Q: What does optB86b-vdW give for Na5LiSe6 (P-62m) (at 6 GPa) (remark: doubtful: the k-mesh, or the interpolation on it, may be too coarse)?
A: The DOS near EF (about ±0.4 eV) is 0.298 states/eV per atom.

Task: estimate the DFT (PBEsol) result for ordered NaCl0.8Br0.2 (R-3m) (-1.5% biaxial strain in the (0001) plane).
Answer: frequency of the lowest Γ-point optical mode (negative values denote imaginary frequencies) 46.92 1/cm, average ε∞ 2.669, static refractive index n(0) averaged over directions 1.634 and refractive index difference ne − no -0.004

Task: estimate the DFT (PBE) result for Pb2ZrSnO6 (P4/mmm).
Answer: electron band mass 0.28 m0

Q: What does DFT-LDA give for SnMoS4 (P3m1) (at 8 GPa)?
A: The DOS near EF (about ±0.2 eV) is 0.182 states/eV per atom.

Task: estimate the PW91 result for Mg2CdZnO4 (P4/mmm) (-1% biaxial strain in the (100) plane).
Answer: volume 11.0 Å³/atom

Task: estimate the DFT (PBEsol) result for rock-salt RbBr (Fm-3m) (-1.5% biaxial strain in the (110) plane).
Answer: volume 38.9 Å³/atom
Measurements on unstrained RbBr (Fm-3m) find a volume of 40.65 Å³/atom (diffraction).

Task: estimate the hybrid DFT (HSE06) result for K3TiF7 (P4/mbm).
Answer: calculated smallest valence-to-conduction band gap at the same k-point 5.067 eV

Q: What does DFT (PBEsol) give for YNbO4 (Cmmm)?
A: The calculated smallest valence-to-conduction band gap at the same k-point is 2.369 eV.
Experiment gives YNbO4 (C2/c) a band gap of 4.4 eV (transmittance).

Task: estimate the HSE06@PBE result for Al3BN4 (Pm) (at 6 GPa).
Answer: calculated band gap Eg 5.74 eV

Q: What does DFT (PBE) give for Zr5CN4 (R-3m)?
A: The DOS near EF (about ±0.2 eV) is 0.303 states/eV per atom.

Task: estimate the DFT (PBE) result for ordered Co2Si0.75Ge0.25 (Pm) (+1.5% biaxial strain in the (001) plane).
Answer: DOS near EF (about ±0.4 eV) 0.976 states/eV per atom, degree of spin polarisation around EF -18.73 %, maximum local spin moment 0.665 μ_B, strain energy per atom 4.802 meV atom⁻¹ and half-trace of the in-plane stress tensor (compression negative) 4.535 GPa

Task: estimate the GW (G0W0@PBE) result for half-Heusler ScPdSb (F-43m) (+2.25% biaxial strain in the (110) plane, other dimensions held).
Answer: calculated band gap Eg 0.33 eV
Experimentally, unstrained ScPdSb (F-43m) has a band gap of 0.23 eV.

Q: What does DFT-LDA give for zinc-blende Si0.5Ge0.5 (F-43m)?
A: The calculated band gap Eg is 0.45 eV.
In the lab, Si0.5Ge0.5 (alloy, amorphous) shows an optical gap of 1.45 eV (film, hydrogenated a-Si,Ge:H, about 50 at.% Ge, glow discharge, Tauc plot).

Task: estimate the DFT (PBEsol) result for TlBiS2 (P63/mmc) (on the lattice of TlInS2).
Answer: average nearest-neighbour interatomic distance 2.819 Å and average nearest-neighbor distance at the 6-coordinate Bi site 2.760 Å

Q: What does DFT (r2SCAN) give for Ga3Li (Pm-3m)?
A: The frequency of the lowest Γ-point optical mode (negative values denote imaginary frequencies) is 96.49 1/cm.

Task: estimate the DFT (r2SCAN) result for barium monoferrite (BaFe2S4) (I4/m) (+2% uniaxial strain along [100]).
Answer: volume 23.0 Å³/atom

Q: What does DFT (r2SCAN) give for MgCdSe2 (R3m) (remark: doubtful: it includes the strain energy of another functional's geometry)?
A: The E_form is -1.11 eV atom⁻¹.

Q: What does vdW-DF give for Ba2SnZrO6 (P4/mmm) (remark: doubtful: it includes the strain energy of another functional's geometry)?
A: The E_form is -2.92 eV atom⁻¹.

Q: What does DFT (PBE) give for ScTaPd2Ge2 (R3m)?
A: The electron band mass is 0.97 m0.

Task: estimate the HSE06+D3(BJ)-ATM result for InGaO3 (C2/m).
Answer: calculated band gap Eg 3.17 eV
Experimentally, it has a band gap of 3.3 eV (β-Ga2O3 type, approximate).

Task: estimate the PBE+U result for CaNiZnF6 (P-31c).
Answer: E_form -3.07 eV atom⁻¹

Task: estimate the DFT-LDA result for a sheet of HfZrSe2Te2.
Answer: work function Φ 5.10 eV

Q: What does PET-MAD-S 1.6 (machine-learned potential) give for zinc-blende HgSe (F-43m) (remark: without LO-TO splitting)?
A: The maximum zone-center phonon frequency (no LO-TO splitting) is 112 1/cm.
Experiment gives it a highest zone-centre phonon of 132 cm⁻¹ (far-infrared reflectivity).

Q: What does DFT (PBE) give for InAlPSb (Pmm2)?
A: The volume is 28.0 Å³/atom.

Task: estimate the DFT (PBE) result for NaLiNb2Se6 (R32) (at 3 GPa).
Answer: lattice parameter along the a axis 6.859 Å, c-axis length 16.61 Å, density 5.077 g/cm3, average nearest-neighbour interatomic distance 2.540 Å, shortest Se nearest-neighbour distance 2.515 Å and maximum distance from Se to its first-shell neighbors 2.756 Å

Task: estimate the DFT (PBEsol) result for Gd2O2S (I4/mmm).
Answer: net spin moment 2.80 μ_B/atom

Q: What does GFN1-xTB (tight binding) give for wurtzite GaAs (P63mc)?
A: The bulk modulus is 55 GPa.
Experiment gives GaAs (cubic, F-43m) a bulk modulus of 75 GPa.

Q: What does DFT (r2SCAN) give for CdHgZn3S5 (R3m)?
A: The electron band mass is 0.16 m0.

Task: estimate the PET-OMAD-S (machine-learned potential) result for ordered HfSi0.75Ge0.25 (P2/m).
Answer: frequency of the lowest Γ-point optical mode (negative values denote imaginary frequencies) -71.15 1/cm

Task: estimate the PET-OMAD-S (machine-learned potential) result for PdPtCo2O4 (C2/m) (+1.5% biaxial strain in the (100) plane).
Answer: strain energy per atom 5.858 meV atom⁻¹ and half-trace of the in-plane stress tensor (compression negative) 6.100 GPa

Q: What does PET-OMat-S (machine-learned potential) give for TaMoO4 (P-421m) (remark: doubtful: it relaxed to a cell whose proportions differ from the given one's by over 8%)?
A: The G_VRH is 86.19 GPa, the modulus of elasticity (Hill average) is 226.7 GPa, the c11 is 260.7 GPa, the c12 is 184.5 GPa, the c13 is 146.8 GPa and the c33 is 367.9 GPa.

Task: estimate the DFT (PBE) result for Hf2Rh3Pt3B2 (P4mm).
Answer: E_form -0.68 eV atom⁻¹